First-principles data

At the DFT-LDA level, VNbS4 [#12] (remark: doubtful: it includes the strain energy of another functional's geometry) shows a ΔHf of -1.28 eV per atom.
According to PET-OMat-S (machine-learned potential), Sr2CoCuP2 [P-6m2] has a ΔHf of -0.74 eV per atom.
At the rev-vdW-DF2 level, Ru3WNb2Ti2 [#99] (remark: doubtful: it includes the strain energy of another functional's geometry) shows a ΔHf of -0.39 eV per atom.
According to GGA-PBEsol, Ti2Cr3 [I4/mmm] has a ΔHf of 0.04 eV per atom.
According to r²SCAN, Y2PdCu3Ga4 [P-4m2] has a ΔHf of -0.58 eV per atom.
At the SevenNet-l3i5 (machine-learned potential) level, IrNi4 [Immm] shows a ΔHf of 0.03 eV per atom.
According to PET-OMat-S (machine-learned potential), SeS2 [R-3m] (remark: doubtful: it includes the strain energy of another functional's geometry) has a ΔHf of 0.32 eV per atom.
According to r²SCAN, Cu3FeNb4 [#123] has a ΔHf of 0.15 eV per atom.
According to RPA@r2SCAN, TaWSe4 [#35] has a ΔHf of -0.75 eV per atom.
According to r²SCAN, Au3YSi2 [#191] has a ΔHf of -0.24 eV per atom.
According to LAK, LaNiRuSn2 [P4/nmm] (remark: doubtful: it includes the strain energy of another functional's geometry) has a ΔHf of -0.45 eV per atom.
According to PET-OMat-S (machine-learned potential), PtNi [#38] has a ΔHf of -0.02 eV per atom. Experiment gives PtNi (P4/mmm) a formation enthalpy of -19 kJ/mol (298 K, calorimetry).
According to vdW-DF, Hf3ZrC2 [C2/m] (remark: doubtful: it includes the strain energy of another functional's geometry) has a ΔHf of -0.72 eV per atom.
According to GGA-PBEsol, BaYMn2O6 [P4/mmm] has a ΔHf of -2.52 eV per atom.
According to DFT-LDA, NbZn2Tl [P4/mmm] has a ΔHf of 0.05 eV per atom.
According to MACE-MPA-0 (machine-learned potential), In6Sr2Ge [#164] has a ΔHf of -0.28 eV per atom.
According to PET-OMAD-S+D3(BJ) (machine-learned potential), SeBr3 [#8] has a ΔHf of -0.39 eV per atom.
According to GGA-PBEsol, Al6NiCo5 [#65] has a ΔHf of -0.63 eV per atom.
According to HSE, SnZn2PbS4 [#47] (remark: doubtful: it includes the strain energy of another functional's geometry) has a ΔHf of -0.36 eV per atom.
According to r²SCAN, In2Lu [#191] has a ΔHf of -0.43 eV per atom.
At the SCAN level, Zn2Y [Fd-3m] (remark: doubtful: it includes the strain energy of another functional's geometry) shows a ΔHf of -0.43 eV per atom. In experiments on Zn2Y (Imma), the formation enthalpy is -143.8 kJ/mol (powder, 298 K, zinc vapour pressure by dew point).
At the GGA-PBEsol level, Zn3Se2S [Pm] shows a ΔHf of -0.70 eV per atom.
At the r²SCAN level, ordered LaTe0.5S0.5 [#166] shows a ΔHf of -2.15 eV per atom.
According to RPA@r2SCAN, Zr4N [#221] has a ΔHf of -0.74 eV per atom.